Calculated properties

## SiGeO₄ [No. 20]
PBEsol results
bulk modulus: 16 GPa

## TlNbO4 [Pnc2]
SevenNet-l3i5 (machine-learned potential) results
bulk modulus: 115 GPa

## Mn₂As₃P₅ [No. 1]
SevenNet-l3i5 (machine-learned potential) results
bulk modulus: 102 GPa

## In2AlPTe3 [Cm]
PBEsol results
bulk modulus: 38 GPa

## Co₃NiMn₄ [No. 229]
PET-OMat-S (machine-learned potential) results
bulk modulus: 163 GPa

## In₂GaN₂As [No. 156]
MACE-MPA-0 (machine-learned potential) results
bulk modulus: 87 GPa

## In₃AlPSb₃ [No. 160]
PBEsol results
bulk modulus: 49 GPa

## ZrRuAl2 [F-43m]
PET-MAD-S 1.6 (machine-learned potential) results
bulk modulus: 151 GPa

## La₂SnSe [No. 123]
HSE06 results
bulk modulus: 58 GPa

## Ti3W2V [P4/mmm]
PBEsol results
remark: not the ground state; doubtful
bulk modulus: 182 GPa

## KBa2BiO [P4/mmm]
MACE-MPA-0 (machine-learned potential) results
bulk modulus: 38 GPa

## In₄AlP₄As [No. 44]
PBEsol results
bulk modulus: 68 GPa

## RbKTl2Br2Cl2 [P2/m]
PET-MAD-S 1.6 (machine-learned potential) results
bulk modulus: 17 GPa

## TiGaAl2 [I4/mmm]
PBEsol results
bulk modulus: 113 GPa

## Y₂Se₃ [No. 167]
PET-MAD-S 1.6 (machine-learned potential) results
bulk modulus: 61 GPa

## La₂Se₃ [No. 12]
PBEsol results
bulk modulus: 36 GPa

## MoP2 [Fd-3m]
PET-MAD-S 1.6 (machine-learned potential) results
bulk modulus: 46 GPa
experiment: MoP2 (Cmc21): bulk modulus 238 GPa (equation-of-state fit to compression data)

## chalcopyrite CuBS₂
PBEsol results
bulk modulus: 128 GPa

## Ga4PAs2Sb [P-42m]
r²SCAN results
bulk modulus: 70 GPa

## Sc₂Ru₃Sn [No. 164]
PET-OMat-S (machine-learned potential) results
bulk modulus: 154 GPa

## Ir₄Pd₂InGa₅ [No. 139]
PET-OMAD-S (machine-learned potential) results
bulk modulus: 181 GPa

## Ba₆MgZnSe₈ [No. 155]
PBEsol results
bulk modulus: 38 GPa

## loellingite FeAs₂, under an applied pressure of 4 GPa
PBEsol results
bulk modulus: 178 GPa

## YAu₂Si₂ [No. 139]
PBEsol results
bulk modulus: 131 GPa

## Ta₃TiV₂C₆ [No. 99]
PBEsol results
bulk modulus: 320 GPa

## InCuSnS₃ [No. 11]
PBEsol results
bulk modulus: 48 GPa

## BeZnI₄ [No. 23]
rVV10 results
bulk modulus: 12 GPa

## Ga₇As₄Sb₃ [No. 160]
PBEsol results
bulk modulus: 60 GPa

## YHfCu₄Al₂ [No. 187]
MACE-MPA-0 (machine-learned potential) results
bulk modulus: 99 GPa

## CdLaSn [P63/mmc]
SevenNet-0 (machine-learned potential) results
bulk modulus: 44 GPa

## Cd₃Zn₂STe₄ [No. 8]
PET-MAD-S 1.6 (machine-learned potential) results
bulk modulus: 44 GPa

## KAgTe [No. 187]
LDA results
bulk modulus: 33 GPa